{"compound": "4H-SiC", "space_group": "P63mc", "system": "-0.8% uniaxial strain along [0001]", "method": "PBEsol", "volume per atom [Å3/atom]": 10, "expt.": "unstrained SiC (R3m): volume = 10.33 Å³/atom (diffraction)"}
{"compound": "cubic Pb2ZrRuO6", "space_group": "Fm-3m", "method": "PBEsol", "volume per atom [Å3/atom]": 13}
{"compound": "B2AlP2As", "space_group": "P3m1", "method": "PBE", "volume per atom [Å3/atom]": 15}
{"compound": "TlAuBi2", "space_group": "P4/mmm", "method": "PBE", "volume per atom [Å3/atom]": 28}
{"compound": "tetragonal Li2YInO4", "space_group": "I-4m2", "method": "PBE", "volume per atom [Å3/atom]": 12}
{"compound": "hexagonal Mo3CrN4", "space_group": "P-6m2", "method": "r2SCAN+SOC", "volume per atom [Å3/atom]": 9}
{"compound": "monoclinic Ca2Mg4AsBi3", "space_group": "Cm", "system": "uniaxial strain ∥ [001]: +1.2%", "method": "MACE-MPA-0 (machine-learned potential)", "volume per atom [Å3/atom]": 29}
{"compound": "monoclinic MgCdZnO3", "space_group": "Cm", "method": "MACE-MPA-0+D3(BJ) (machine-learned potential)", "volume per atom [Å3/atom]": 13}
{"compound": "tetragonal CsPbI3", "space_group": "P4/mbm", "system": "ε_biax = -2% in the (001) plane", "method": "PET-MAD-S 1.6+D3(BJ) (machine-learned potential)", "volume per atom [Å3/atom]": 47, "expt.": "unstrained CsPbI3 (Pnma): volume = 47.46 Å³/atom (295 K, diffraction)"}
{"compound": "ZrCl3", "space_group": "P63/mcm", "system": "+0.75% uniaxial strain along [1-100]", "method": "LDA", "volume per atom [Å3/atom]": 24, "expt.": "unstrained ZrCl3 (C2/m): volume = 40.84 Å³/atom (diffraction)"}
{"compound": "orthorhombic MnTe", "space_group": "Cmcm", "system": "uniaxial strain ∥ [010]: +2.4%", "method": "PBEsol", "volume per atom [Å3/atom]": 21, "expt.": "unstrained MnTe (P63/mmc): volume = 25.08 Å³/atom (diffraction)"}
{"compound": "rock-salt PbSe", "method": "MS2", "volume per atom [Å3/atom]": 29, "expt.": "volume = 28.45 Å³/atom (120 K, diffraction)"}
{"compound": "monoclinic TaNb2VC2", "space_group": "Cm", "system": "uniaxial strain ∥ [100]: +3.6%", "method": "MACE-MPA-0 (machine-learned potential)", "volume per atom [Å3/atom]": 13}
{"compound": "Pd3Nb2Se8", "space_group": "Pbam", "system": "-1% biaxial strain in the (001) plane", "method": "PET-MAD-S 1.6 (machine-learned potential)", "volume per atom [Å3/atom]": 23}
{"compound": "BaFCl", "space_group": "P4/nmm", "method": "PBEsol+D3(BJ)", "volume per atom [Å3/atom]": 22, "expt.": "volume = 23.56 Å³/atom (diffraction)"}
{"compound": "rhombohedral PbSrF4", "space_group": "R-3m", "method": "PW91", "volume per atom [Å3/atom]": 17}